Computed values

## NiRhRu<sub>4</sub> in P3m1, under 7.5 GPa
r2SCAN results
lattice constant a: 2.662 Å
lattice constant c: 12.53 Å
density: 12.22 g/cm³
mean distance to the nearest neighbour: 2.566 Å
shortest distance from Rh to its first shell of neighbours: 2.627 Å
longest distance from Rh to its first shell of neighbours: 2.675 Å

## KLuO2 in P63/mmc, at 10 GPa
HSE06 results
lattice constant a: 3.305 Å
lattice constant c: 11.96 Å
density: 7.227 g/cm³
mean distance to the nearest neighbour: 2.332 Å
shortest distance from K to its first shell of neighbours: 2.656 Å
longest distance from K to its first shell of neighbours: 2.656 Å

## PtTiGe<sub>2</sub> in Pmc2<sub>1</sub>
PBEsol results
lattice constant a: 3.351 Å
lattice constant b: 6.433 Å
lattice constant c: 6.054 Å
density: 9.879 g/cm³
mean distance to the nearest neighbour: 2.548 Å
shortest distance from Ge to its first shell of neighbours: 2.508 Å

## SnSSe in Ima2, Ima2 order with 57% unlike pairs
r2SCAN+D3(BJ) results
lattice constant a: 6.540 Å
lattice constant b: 9.106 Å
lattice constant c: 6.285 Å
density: 4.077 g/cm³
mean distance to the nearest neighbour: 2.466 Å

## Al<sub>3</sub>GaIn<sub>3</sub>P<sub>7</sub> in R3m, (0001)-plane biaxial strain: +2%
HSE06 results
lattice constant a: 4.074 Å
lattice constant c: 67.97 Å
density: 3.631 g/cm³
mean distance to the nearest neighbour: 2.422 Å
shortest distance from P to its first shell of neighbours: 2.357 Å
longest distance from P to its first shell of neighbours: 2.560 Å

## In<sub>2</sub>Cu<sub>3</sub>Sb in P4/mmm
r2SCAN results
lattice constant a: 3.040 Å
lattice constant c: 11.54 Å
density: 8.438 g/cm³
mean distance to the nearest neighbour: 2.857 Å

## CrBaS<sub>2</sub> in P4/nmm, (001)-plane biaxial strain: +1.5%
PBEsol results
lattice constant a: 4.602 Å
lattice constant c: 8.890 Å
density: 4.471 g/cm³
mean distance to the nearest neighbour: 2.542 Å
shortest distance from Cr to its first shell of neighbours: 2.345 Å
longest distance from Cr to its first shell of neighbours: 2.422 Å

## IrLaMgGe<sub>2</sub> in I-4m2, +3.6% [001] uniaxial strain
r2SCAN results
lattice constant a: 4.159 Å
lattice constant c: 11.54 Å
density: 8.329 g/cm³
mean distance to the nearest neighbour: 2.722 Å
shortest distance from Ge to its first shell of neighbours: 2.595 Å
longest distance from Ge to its first shell of neighbours: 2.665 Å

## Mo<sub>2</sub>Ti<sub>3</sub>C<sub>2</sub>N<sub>3</sub> in R3m, under 4 GPa
r2SCAN results
lattice constant a: 3.008 Å
lattice constant c: 37.64 Å
density: 6.782 g/cm³
mean distance to the nearest neighbour: 2.114 Å
shortest distance from Mo to its first shell of neighbours: 2.119 Å
longest distance from Mo to its first shell of neighbours: 2.248 Å

## H4FeNBr3 in P63
r2SCAN results
lattice constant a: 7.510 Å
lattice constant c: 6.270 Å
density: 3.401 g/cm³
mean distance to the nearest neighbour: 1.672 Å
measured: a = 7.398, c = 6.331 Å (295 K, powder neutron diffraction)

## FeZn2 in I4/mmm, spins parallel
PBEsol results
lattice constant a: 2.573 Å
lattice constant c: 11.47 Å
density: 8.160 g/cm³
mean distance to the nearest neighbour: 2.573 Å

## NbB4 in Immm
r2SCAN results
lattice constant a: 3.026 Å
lattice constant b: 5.121 Å
lattice constant c: 5.882 Å
density: 4.961 g/cm³
mean distance to the nearest neighbour: 1.903 Å

## Ga<sub>2</sub>CaSr<sub>2</sub>As<sub>4</sub> in C2/m, (001)-plane biaxial strain: -1.2%
r2SCAN results
lattice constant a: 15.49 Å
lattice constant b: 4.065 Å
lattice constant c: 7.526 Å
density: 4.845 g/cm³
mean distance to the nearest neighbour: 2.667 Å
shortest distance from Ca to its first shell of neighbours: 2.959 Å

## Sn<sub>5</sub>MgTe<sub>6</sub> in C2/m
HSE06 results
lattice constant a: 7.707 Å
lattice constant b: 13.35 Å
lattice constant c: 7.723 Å
density: 6.135 g/cm³
mean distance to the nearest neighbour: 3.074 Å
β of the conventional cell: 109.5 °

## β-BeO, (001)-plane biaxial strain: +1%
PBEsol results
lattice constant a: 4.660 Å
lattice constant c: 2.678 Å
density: 2.857 g/cm³
mean distance to the nearest neighbour: 1.622 Å
shortest distance from Be to its first shell of neighbours: 1.622 Å
longest distance from Be to its first shell of neighbours: 1.683 Å
measured: unstrained BeO (rutile, P42/mnm): density 2.69 g/cm³ (high-temperature form, above about 2050 C); unstrained BeO (β, P42/mnm): a = 4.75, c = 2.74 Å

## Bi<sub>2</sub>Tl in P6/mmm
PBEsol results
lattice constant a: 5.619 Å
lattice constant c: 3.356 Å
density: 11.26 g/cm³
mean distance to the nearest neighbour: 3.281 Å
measured: a = 5.68, c = 3.37 Å (hexagonal AlB2-type, powder XRD)